DFT results

1. Ca$_2$WO$_5$(001) surface [No. 5], 16.1 Å film: HSE06 calculated bandgap energy 5.07 eV
2. Ag$_2$Al(100) surface [No. 12], 14.8 Å film: PBEsol calculated bandgap energy 0.00 eV
3. SnCd$_3$SSe$_3$ [No. 42]: r²SCAN calculated bandgap energy 0.00 eV
4. WRu$_2$Ga(110) surface [No. 123], 8.4 Å film: r²SCAN calculated bandgap energy 0.00 eV
5. TiSnSe$_4$ [No. 12]: HSE06+D3(BJ) calculated bandgap energy 0.00 eV
6. TaPt$_2$, (001)-oriented slab, about 8 Å thick ({11-20} on the underlying hexagonal axes), with Nb for the outermost Ta: HSE03 calculated bandgap energy 0.00 eV
7. Rh3Cu [R-3m], (11-20) surface, 13.3 Å film: HSE06 calculated bandgap energy 0.00 eV
8. ordered CdS$_{0.5}$Se$_{0.5}$(100) surface [No. 59], 3.9 Å film: N12-SX calculated bandgap energy 1.86 eV
9. K$_2$LiAgTiS$_4$ [No. 1]: M11 calculated bandgap energy 5.85 eV
10. ordered CdSn$_{0.5}$Ge$_{0.5}$P$_{1.5}$As$_{0.5}$ [No. 1]: r2SCAN+rVV10 calculated bandgap energy 0.73 eV
11. NbMo$_3$C$_4$ [No. 42]: r²SCAN calculated bandgap energy 0.00 eV
12. Bi$_2$S$_2$Se [No. 166], 2D slab, 2 layers: PBEsol+D3(BJ) calculated bandgap energy 0.92 eV
13. Lu$_2$Zr$_2$O$_7$(010) surface [No. 12], 9.2 Å film: HISS calculated bandgap energy 5.71 eV
14. ordered NbMo$_{0.5}$W$_{0.5}$O$_5$ [No. 115]: LDA calculated bandgap energy 0.00 eV
15. MgTi$_2$Ir$_2$, (101)-oriented slab, about 11 Å thick (on the ordered crystal's own axes): LDA calculated bandgap energy 0.00 eV
16. ordered In$_{0.25}$Ga$_{0.75}$Te$_{0.75}$S$_{0.25}$ [No. 8]: HSE06+D3 calculated bandgap energy 1.31 eV
17. ordered NaCl$_{0.8}$Br$_{0.2}$(010) surface [No. 12], 6.0 Å film: HSE06 calculated bandgap energy 4.98 eV
18. K$_2$PbSnAs$_2$(11$\bar{2}$0) surface [No. 156], 10.5 Å film: HSE06 calculated bandgap energy 0.86 eV
19. SrRhGa [No. 129]: PBEsol calculated bandgap energy 0.00 eV
20. wolframite-type NiWO$_4$(110) surface, 7.1 Å film: HSE06 (remark: not the ground state) calculated bandgap energy 3.39 eV [experiment: NiWO4 (P2/c): optical gap 3.0 eV (from a Tauc plot that assumes an indirect gap, at room temperature, by optical absorption, on a platelet of compacted powder)]
21. SrGaSiH [P3m1], (11-20) surface, 4.2 Å film: LDA calculated bandgap energy 0.63 eV
22. Li$_2$ZnSiS$_4$(100) surface [No. 82], 11.1 Å film: HISS calculated bandgap energy 4.43 eV [experiment: bulk Li2ZnSiS4 (orthorhombic): band gap 3.9 eV]
23. NiAl$_6$ [No. 148]: LDA calculated bandgap energy 0.00 eV
24. Mg$_3$YSc$_3$(0001) surface [No. 176], 13.1 Å film: r2SCAN+D3(BJ)-ATM calculated bandgap energy 0.00 eV